formula, symmetry, case, functional, remark, result, experiment
Mg4TiN4, Cmcm, (100)-oriented surface, DFT-r2SCAN, -, semilocal ionisation energy 4.49 eV; semilocal electron affinity 1.95 eV, -
ErPt2Si2, I4/mmm, (101)-oriented surface, DFT-r2SCAN, -, surface energy 1.39 J/m², -
L21 LaCu2In, -, -, DFT-r2SCAN, -, bulk modulus 79 GPa, -
Er2Zr3Sn4, P2_1/c, (30-2)-oriented surface, DFT-r2SCAN, -, surface energy 1.39 J/m², -
MgRh3, Imm2, He_{i}, DFT-r2SCAN, -, change of the cell's net moment with one He atom added 0.00 μB, -
dolomite-type SrSn(BO3)2, -, -, DFT-r2SCAN, -, shear modulus 53 GPa; Young's modulus 138 GPa, -
LiNi3O4, Pm-3m, "ion: Cu, by: interstitial, directions: 1", "r²SCAN+U (on a learned potential's structures, which DFT didn't relax again where its forces were small, with any size correction from that potential's own relaxations)", here with no correction for the supercell's size, migration barrier for interstitial Cu along the easiest path 2.126 eV, -
ErNiP, P6_3/mmc, (10-14)-oriented surface, RPBE, -, adsorption energy of whole N2 in RPBE -0.62 eV, -
Ti2Mo2C3, C2/m, -, DFT-r2SCAN, -, formation energy -0.62 eV per atom, -
wurtzite-derived Zn2PN3, -, -, DFT-r2SCAN, -, density 5.40 g/cm³; energy above competing phases -202 meV/atom; cohesive energy 4.00 eV/atom, -
Ge4Se3S, P-1, neutral Ge vacancy, r²SCAN+rVV10, -, change of the net moment by a vacancy 0.00 μB, -
Ba2Bi2O2Te3, C2/m, -, HSE06+D3, -, calculated band gap 1.69 eV, -
CdGe2O5, P-1, -, DFT-r2SCAN, -, volume 11.2 Å³ per atom, -
CdSiN2, Pna21, -, r²SCANh, -, formation energy -0.75 eV per atom, -
Mg3Pt4Ga, R3, -, DFT-r2SCAN, -, density 12.20 g/cm³; energy above competing phases 117 meV/atom; cohesive energy 4.60 eV/atom; states at Fermi level 0.29 per eV per atom, -
Ir3Si2, P-3m1, interstitial Si, DFT-r2SCAN, -, volume that one added Si atom takes up 6.6 Å³; change of the cell's net moment with one Si atom added 0.00 μB, -
BaSiF6, R-3m, -, r²SCAN+U, -, density 4.44 g/cm³; energy above competing phases -159 meV/atom, density = 4.279 g/cm³
Cu16Cd7CoSn8Te16S16, Fmm2, -, r²SCAN+rVV10, -, bulk modulus 61 GPa, -
Sr2Nb5O9, P4/mmm, -, DFT-r2SCAN, -, density 6.27 g/cm³; energy above competing phases 17 meV/atom; cohesive energy 6.60 eV/atom; states at Fermi level 0.15 per eV per atom, -
CuNbTe2, P2_1/m, (10-1)-oriented surface, RPBE, -, adsorption energy of H by RPBE 0.43 eV; adsorption energy of OH by RPBE 0.115 eV; adsorption energy of H less that of OH by RPBE 0.31 eV, -
CuAu-I InAlAs2, -, -, DFT-HSE06, -, volume 25.5 Å³ per atom, -
RbCuO2, Cmcm, -, r²SCAN+U, -, net magnetic moment 0.00 μB per atom, -
Gd3Ga, Pm-3m, -, DFT-r2SCAN, -, density 8.35 g/cm³; energy above competing phases 64 meV/atom; cohesive energy 4.03 eV/atom; states at Fermi level 0.64 per eV per atom, -
BYNO, Fm-3m, -, DFT-r2SCAN, -, volume 15.2 Å³ per atom, volume = 14.99 Å³/atom (diffraction)